{"formula": "ScMg2Au3", "sg": "P-3m1", "xc": "r2SCAN", "atomic volume [Å3/atom]": 18.1}
{"formula": "SbAsS3(102)", "sg": "Pnma", "xc": "r2SCAN+rVV10", "specific surface energy [J m-2]": 0.26}
{"formula": "thortveitite (Sc2Si2O7)", "observed": "density = 3.3 g/cm³ (thortveitite)", "xc": "r2SCAN+rVV10", "ρ [g/cm³]": 3.41, "formation energy with respect to competing phases [meV/atom]": -34, "atomization energy per atom [eV/atom]": 6.95}
{"formula": "Co3In2O8", "sg": "C2/m", "xc": "r2SCAN", "ρ [g/cm³]": 6.58, "formation energy with respect to competing phases [meV/atom]": 7, "atomization energy per atom [eV/atom]": 4.68, "density of states at the Fermi energy [per eV per atom]": 0.25}
{"formula": "PrGaO3(02-21)", "sg": "R-3c", "xc": "r2SCAN", "specific surface energy [J m-2]": 1.40}
{"formula": "Na3AgS2(11-20)", "sg": "R-3c", "xc": "r2SCAN", "specific surface energy [J m-2]": 0.34}
{"formula": "LaGaOSe2", "sg": "Pca2_1", "xc": "HSE06", "calculated energy band gap [eV]": 2.61}
{"formula": "triclinic Ag2Mo2O7", "observed": "band gap = 2.63 eV (diffuse reflectance)", "xc": "HSE06", "calculated energy band gap [eV]": 2.98}
{"formula": "Mg3In2S6", "sg": "R3", "xc": "r2SCAN+rVV10", "formation energy from the elements [eV/atom]": -1.21}
{"formula": "TiSe", "sg": "Pnma", "observed": "volume = 17.56 Å³/atom (diffraction)", "xc": "r2SCAN", "atomic volume [Å3/atom]": 17.6}
{"formula": "Ti3AlC2 MAX phase", "xc": "phonons alone in r2SCAN, at 300 K", "r2SCAN electron mean free path at 300 K [nm]": 12.2}
{"formula": "Bi4O5Cl2", "sg": "P21/c", "xc": "r2SCAN+rVV10", "magnetic moment [Bohr magnetons per atom]": 0.00}
{"formula": "Hg2SnSiP4(211)", "sg": "I-4", "xc": "r2SCAN", "specific surface energy [J m-2]": 0.63}
{"formula": "CaTi2O5(001)", "sg": "Cmcm", "xc": "r2SCAN", "specific surface energy [J m-2]": 0.92}
{"formula": "Cr2SnTeO8", "sg": "Cmmm", "xc": "r2SCAN+U", "maximum atomic magnetic moment μ_max [μ_B]": 2.42, "volume magnetization μ0M [T]": 0.00, "FM stabilisation energy against the most favourable competing order [meV per magnetic atom]": -7}
{"formula": "ordered InSb0.25As0.75", "sg": "P-43m", "xc": "HSE06", "calculated energy band gap [eV]": 0.21}
{"formula": "Pd5InAs", "sg": "P4/mmm", "xc": "PBEsol", "intrinsic resistivity at 300 K [μΩ-cm]": 11.4}
{"formula": "C15 TaBe2", "xc": "r2SCAN-L", "atomic volume [Å3/atom]": 11.5}
{"formula": "Pb2MgUO6", "sg": "P2_1/c", "xc": "DD-r2SCANH with spin-orbit coupling", "bandgap difference (lowest direct − fundamental, DD-r2SCANH) [eV]": 0.03}
{"formula": "chalcopyrite CdSiAs2", "xc": "r2SCAN with the gap of HSE06, with independent particles", "extinction coefficient k of the film at 365 nm": 1.80, "film refractive index at 365 nm": 3.62}
{"formula": "MoNiP", "sg": "P-62m", "xc": "r2SCAN", "second-highest principal plasma energy divided by the highest": 0.97, "flat-surface solar absorptance [%]": 46, "luminous transmittance in daylight (200 nm film) [%]": 0.00, "plasmonic figure of merit −ε′/ε″ at 555 nm": 0.00, "reflectivity at 555 nm [%]": 49, "555 nm reflectivity contrast between light polarizations [points]": 6}
{"formula": "Bi3TiNbO9", "sg": "P2_1", "observed": "Bi3TiNbO9 (Cmc21): band gap = 3.1 eV (undoped)", "xc": "HSE06", "calculated energy band gap [eV]": 3.85}
{"formula": "DyIr2Si2", "sg": "I4/mmm", "xc": "r2SCAN", "ρ [g/cm³]": 12.26, "formation energy with respect to competing phases [meV/atom]": -100, "density of states at the Fermi energy [per eV per atom]": 0.36}
{"formula": "Mg2HgTe3", "sg": "Cc", "xc": "DD-RSH-CAM with spin-orbit coupling", "calculated difference between the lowest direct and fundamental band gaps (E_dir − Eg) in DD-RSH-CAM [eV]": 0.00}
{"formula": "Tb7Cu3Te12(11-24)", "sg": "P31m", "xc": "r2SCAN", "specific surface energy [J m-2]": 0.42}
{"formula": "Cd2ZnSe3", "sg": "Cmc2_1", "xc": "r2SCAN+rVV10", "magnetic moment [Bohr magnetons per atom]": 0.00}
{"formula": "Pd2Te3", "sg": "R-3m", "xc": "r2SCAN+rVV10", "magnetic moment [Bohr magnetons per atom]": 0.00}
{"formula": "NdRu2B2(111)", "sg": "Fddd", "xc": "r2SCAN", "work function [eV]": 3.09}
{"formula": "wolframite-type MnMoO4", "sg": "P2/c", "xc": "Boltzmann equation in the hybrid HSE06", "remark": "without scattering by spins", "max-to-min anisotropy ratio of the phonon thermal conductivity at 300 K from HSE06 BTE calculations": 3.06, "smallest principal value of the lattice thermal conductivity tensor at 300 K (HSE06) [W/m-K]": 1.56, "average lattice thermal conductivity at 300 K from the Boltzmann transport equation (HSE06) [W/m-K]": 3.10}
{"formula": "KPr3Te4", "sg": "P6_3/mmc", "xc": "r2SCAN+rVV10", "remark": "4f moments left out", "magnetic moment [Bohr magnetons per atom]": 0.00}
{"formula": "Mg2HgZn2Se5", "sg": "I-4m2", "xc": "r2SCAN", "BTE-calculated LTC along the a axis at 300 K using r2SCAN [W/m-K]": 2.91, "component of the lattice thermal conductivity tensor along b at 300 K (DFT-r2SCAN, BTE) [W/m-K]": 2.91, "κL along c at 300 K (r2SCAN-BTE) [W/m-K]": 0.79, "MFP below which phonons contribute 50% of κ_lat at 300 K (r²SCAN, BTE) [nm]": 13.0, "mean κ_lat at 300 K with no phonon–isotope scattering (r2SCAN phonon BTE) [W/m-K]": 2.29, "τ_4ph⁻¹/τ_tot⁻¹ for heat-carrying modes (r2SCAN-BTE, T = 300 K) [%]": 29.0}
{"formula": "ZrGe2", "sg": "Cmcm", "xc": "linear response in r2SCAN", "electron-phonon mass enhancement parameter λ": 0.29}